Computed values

vdW-DF3-opt1 run on Pt2Cu3 (R-3m), +2.4% biaxial strain in the (0001) plane finished: volume = 13 Å³ per atom
PET-MAD-S 1.6 (machine-learned potential) run on SrMgSF2 (P4mm) finished: volume = 17 Å³ per atom
OFR2 run on orthorhombic Ga2ZnMgBa (F222) finished: volume = 23 Å³ per atom
sX-LDA run on hexagonal Au2Ta (P6/mmm) finished: volume = 17 Å³ per atom
PET-OMat-S+D3(BJ) (machine-learned potential) run on monoclinic InAlGaBP4 (Pm) finished: volume = 19 Å³ per atom
PBEsol run on monoclinic In2S3 (C2/m), +2% biaxial strain parallel to (001) finished: volume = 23 Å³ per atom [measured: unstrained In2S3 (R-3c): volume = 21.83 Å³/atom (diffraction)]
HSE06+D3 run on hexagonal BI3 (P6_3/m), at 2 GPa finished: volume = 34 Å³ per atom [measured: BI3 (P63/m) at ambient pressure: volume = 38.48 Å³/atom (diffraction)]
r2SCAN+D3(BJ) run on 3R-WS2, +2.4% biaxial strain parallel to (0001) finished: volume = 19 Å³ per atom [measured: unstrained WS2 (R3m): volume = 17.74 Å³/atom (diffraction)]